First-principles data

crystal & space group & system & functional & remark & result & measured \\
\hline
AsGa2AlN4 & P-4m2 & at 9 GPa & r2SCAN+D4 & - & cell volume per atom 11.4 A^3/atom & - \\
CsKCr4O9 & C2/m & - & r²SCAN & - & calculated gap between occupied and unoccupied bands at the sampled k-points (may overestimate the band gap, reported as 0 below 0.1 eV) 0.00 eV & - \\
CrSe2 & P-3m1 & -0.75% biaxial strain in the (0001) plane & rev-vdW-DF2 & - & DOS within ~0.2 eV of E$_{F}$ 0.579 states/eV per atom; ⟨v$_{F}$⟩ 3.648 10⁵ m/s; spin polarization P close to the Fermi level 71.85 %; maximum site-projected spin moment 2.459 μB; strain energy E$_{s}$ 0.937 meV per atom; average in-plane stress (tensile positive) -0.892 GPa & - \\
ordered Ni$_{3}$Ga$_{0.5}$Al$_{0.5}$ & P4/mmm, no. 123 & +3% biaxial strain parallel to (001) & PBE & - & magnetic moment 0.11 μ_B/atom & - \\
AuInSi & I4mm, no. 107 & - & rev-vdW-DF2 & doubtful & c 11.79 Å & - \\
Cr$_{3}$Li$_{4}$Ni$_{3}$O$_{12}$ & F222, no. 22 & - & r²SCAN & - & maximum site-projected spin moment 2.580 μB & - \\
Cl$_{6}$LuY & C2, no. 5 & ε_[100] = -0.5%, uniaxial & PBE0 & - & calculated E$_{gap}$ 6.81 eV & - \\
GeO$_{8}$Si$_{2}$Ti & P3m1, no. 156 & - & PBE0 & - & calculated lowest direct band-gap energy E$_{dir}$ 7.042 eV & - \\
anatase-type O$_{2}$Sn & - & - & r²SCAN & - & cell volume per atom 13.6 A^3/atom & O2Sn (P42/mnm): volume 11.97 Å³/atom (diffraction) \\
Ni4TiGeO8 & F-43m & +1.5% biaxial strain in the (111) plane & PET-OMat-S (machine-learned potential) & - & cell volume per atom 10.6 A^3/atom & - \\
HfZr3O8 & P-42m & - & PBEsol & - & electron effective mass 0.78 mₑ & - \\
Cu$_{2}$S$_{4}$TiZn & I-4, no. 82 & - & PBE & - & calculated E$_{gap}$ 0.68 eV & - \\